GGA-PBEsol run on α-BiB3O6 (C2), -1.6% uniaxial strain along [001] (remark: doubtful) finished: b lattice parameter = 5.175 angstrom; vs lab value: BiB3O6 (monoclinic, C2): a = 7.116, b = 4.993, c = 6.508 Å (crystal structure from earlier work, on the paper's own axes)
PET-OMAD-S (machine-learned potential) run on Ta₃WS₈ (tantalum tungsten sulfide) (Cmmm) finished: lowest Γ-point phonon frequency excluding acoustic modes (imaginary reported as negative) = -65.06 cm-1